At the HSE06 hybrid DFT level, Te2Se4 [P-1] shows a calculated E_gap of 1.26 eV.
According to r2SCAN meta-GGA, Be2BO2(BO3) [Ima2] has a calculated E_gap of 6.07 eV.
At the HSE06 hybrid DFT level, Li3Y3W2O12 [Ia-3d] shows a calculated E_gap of 4.96 eV.
According to r2SCAN meta-GGA, YBi3Ge3Se9S3 [R3c] has a calculated E_gap of 1.44 eV.
According to HSE06 hybrid DFT, Pb7Sb2F20 [C2/m] has a calculated E_gap of 5.70 eV.
At the HSE06 hybrid DFT level, Cs2Te3 [Cmc21] shows a calculated E_gap of 1.16 eV.
According to HSE06 hybrid DFT, Sc3Ge2SbTe8 [Cm] has a calculated E_gap of 1.16 eV.
Measurements on GeSe (P63mc) find an optical gap of 0.5 eV (nanostructure, doped, 295 K, synchrotron FTIR absorbance). According to HSE06 hybrid DFT, gamma-germanium selenide [P63mc] has a calculated E_gap of 0.22 eV.
According to HSE06 hybrid DFT, CdAl2SiN4 [Pmn21] has a calculated E_gap of 3.75 eV.
At the r2SCAN meta-GGA level, NbSi [Cmcm] shows a calculated E_gap of 0.00 eV.
As measured, CdTe (F-43m) has a band gap of 1.5 eV (sphalerite, at Γ). At the G0W0 with spin-orbit coupling level, cadmium telluride shows a calculated E_gap of 1.65 eV.
At the HSE06 hybrid DFT level, LiNdO2 [P21/c] (remark: 4f levels left out) shows a calculated E_gap of 5.01 eV.
At the rev-vdW-DF2 level, ZrMo6O20 [C2/m] shows a calculated E_gap of 1.67 eV.
According to HSE06 hybrid DFT, CdZnGa3As3S2 [Pmn21] has a calculated E_gap of 1.31 eV.
According to r2SCAN meta-GGA, TlScSe2 [R-3m] has a calculated E_gap of 0.91 eV.
According to HSE06 hybrid DFT, ZrSn2O6 [Cmmm] has a calculated E_gap of 3.56 eV.
According to r2SCANh, Li2Ti5Mo3O20 [Pnc2] has a calculated E_gap of 2.40 eV.
When Bi2Ti2O7 (Fd-3m) is measured, the band gap is 3.0 eV. According to DD-RSH-CAM with spin-orbit coupling, Bi2Ti2O7 [Fd-3m] has a calculated E_gap of 3.79 eV.
At the r2SCAN meta-GGA level, PaHf [P4/mmm] shows a calculated E_gap of 0.00 eV.
As measured, LaScO3 (Pnma) has a band gap of 6.0 eV (onset of optical conductivity). According to PBE0, lanthanum scandate [R3c] has a calculated E_gap of 6.72 eV.
At the HSE06 hybrid DFT level, NaBiSe2 [I41/amd] shows a calculated E_gap of 0.91 eV.
At the r2SCAN meta-GGA level, CsTi6Ge2Si4Te6 [Fmmm] shows a calculated E_gap of 0.00 eV.
At the r2SCAN meta-GGA level, TiAl2B6 [P6/mmm] shows a calculated E_gap of 0.00 eV.
According to r2SCAN+U, LiIrMo3O8 [P63mc] has a calculated E_gap of 1.71 eV.